Simulation summary

[LDA] Zr3As4 (I-43d, No. 220): density of states N(E) averaged over approximately E_F ± 0.4 eV = 0.276 states/eV per atom
[r2SCAN] Pd3S (Cmcm, No. 63), +2% biaxial strain in the (010) plane: a = 7.506 angstrom, b lattice parameter = 5.257 angstrom, unit-cell edge length c = 6.535 angstrom, mass density = 9.050 g cm⁻³, average nearest-neighbour interatomic distance = 2.318 angstrom, shortest bond length from Pd to its first coordination sphere = 2.298 angstrom; vs lab value: unstrained Pd3S (orthorhombic high-temperature phase, Ama2): density 9.58 g/cm³ (quenched, direct density measurement)
[r2SCAN] KAu2P (I-42d, No. 122), -0.75% biaxial strain in the (001) plane: strain component in the direction normal to (001) = 0.555 %
[PBEsol] Sn7Ge7Si2 (P3m1): E_f = 0.07 eV per atom
[SOGGA] Cu2AuAl (P4/mmm, No. 123) (remark: without LO-TO splitting): highest Γ-point phonon frequency = 293 cm⁻¹
[HSE06] FePd3Au (Cmcm, No. 63), on the lattice of FePd3Cu: density of states N(E) averaged over approximately E_F ± 0.2 eV = 0.303 states/eV per atom, spin polarisation near the Fermi level = -34.40 %, max. atomic spin moment m_s = 3.785 μ_B
[r2SCAN+D3(BJ)] Au (Fm-3m), +1.2% uniaxial strain along [110] (remark: doubtful: the k-mesh, or the interpolation on it, may be too coarse): strain-induced change in total energy = -0.816 meV atom⁻¹, stress along the uniaxial loading direction (positive for tension) = -0.663 GPa
[PBEsol] Hf2CrSi2 (C2/m, No. 12): density of states N(E) averaged over approximately E_F ± 0.2 eV = 0.640 states/eV per atom, spin polarisation near the Fermi level = 17.57 %, max. atomic spin moment m_s = 0.747 μ_B
[MACE-MPA-0 (machine-learned potential)] Ni2SiO4 (Fd-3m), +2% biaxial strain in the (001) plane: strain-induced change in total energy = 9.171 meV atom⁻¹, avg. in-plane stress (+ = tension) = 7.303 GPa
[EAM (force field)] WCu5 (P-62m, No. 189): frequency of the lowest Γ-point optical mode (negative values denote imaginary frequencies) = 52.08 cm⁻¹
[SOGGA] HgCdSeTe (P3m1, No. 156): E_f = -0.26 eV per atom
[r2SCAN] cubic LaMn7O12, at 2 GPa: density of states N(E) averaged over approximately E_F ± 0.4 eV = 0.156 states/eV per atom, spin polarisation near the Fermi level = 99.82 %, max. atomic spin moment m_s = 3.898 μ_B; vs lab value: LaMn7O12 (monoclinic quadruple perovskite I2/m, C2/m) at ambient pressure: ordered moment 3.86 μB (for Mn, 1.5 K, neutron powder diffraction)
[PET-OMat-S (machine-learned potential)] InMnVF6 (P-31c, No. 163): transverse sound velocity v_t of the polycrystalline aggregate = 1.954 km/s, Θ_D (elastic) = 249.7 K
[r2SCAN] CdVF6 (Fm-3m, No. 225), spins ferromagnetic (remark: doubtful: it includes the strain energy of another functional's geometry): E_f = -2.81 eV per atom
[r2SCAN] BaAs2O6 (C2/c, No. 15), -0.75% uniaxial strain along [001]: theoretical bandgap energy = 3.74 eV
[r2SCAN] CoCuO4 (I4_1md, No. 109), at 8 GPa: net magnetization = 0.32 μB per atom
[EAM (force field)] Fe2PdNi5 (Pbam, No. 55) (remark: without LO-TO splitting): highest Γ-point phonon frequency = 290 cm⁻¹
[DD-r2SCANH] Rb2TiBrCl5 (I4mm, No. 107): theoretical direct gap E_g,dir = 4.656 eV
[N12] Fe7Pt (I4/mmm, No. 139): E_f = -0.02 eV per atom
[rVV10] C10H10Cl4N2Pt (C2/m, No. 12), at 3 GPa: mean atomic volume = 10.4 Å³/atom; vs lab value: C10H10Cl4N2Pt (C2/m) at ambient pressure: volume 11.74 Å³/atom (173 K, diffraction)
[PBEsol+D3] gallium sesquisulfide (I4_1md, No. 109), +2% uniaxial strain along [001], other dimensions held: average electron effective mass = 0.28 m_e
[vdW-DF-C09] MnNi3S4 (P-43m, No. 215): E_f = -0.64 eV per atom
[optB88-vdW] CaCu3O4 (Cmmm, No. 65), -1.5% uniaxial strain along [010]: density of states N(E) averaged over approximately E_F ± 0.2 eV = 0.301 states/eV per atom, spin polarisation near the Fermi level = -1.41 %, max. atomic spin moment m_s = 0.207 μ_B
[MACE-MPA-0+D3(BJ) (machine-learned potential)] Cs2Cu2HfSe4 (P1): E_f = -0.88 eV per atom
[MACE-MPA-0 (machine-learned potential)] SiO2 (I41/amd), -1% uniaxial strain along [100]: strain-induced change in total energy = 0.723 meV atom⁻¹, stress along the uniaxial loading direction (positive for tension) = -1.122 GPa
[r2SCAN] Ta3NbFe4Co4Ga4 (P-43m, No. 215), at 6 GPa: net magnetization = 0.25 μB per atom
[LDA (VWN)] VSeTe (P3m1, No. 156): net magnetization = 0.27 μB per atom
[rSCAN] Ba2SrAl2SnS9 (P-3m1, No. 164): density of states N(E) averaged over approximately E_F ± 0.4 eV = 0.508 states/eV per atom
[PBEsol] Ga2F3 (C2/m): mean atomic volume = 14.2 Å³/atom
[EAM (force field)] PtCo2PdNi4 (Pmmm, No. 47), -1% uniaxial strain along [100]: strain-induced change in total energy = 0.339 meV atom⁻¹, stress along the uniaxial loading direction (positive for tension) = -0.885 GPa
[HSE06] SrY2S3 (P-3m1, No. 164), started as P-3m1 (form 2): density of states N(E) averaged over approximately E_F ± 0.2 eV = 0.245 states/eV per atom
[PET-MAD-S 1.6 (machine-learned potential)] ZrAl6 (Fm-3m, No. 225): bulk elastic modulus = 80 GPa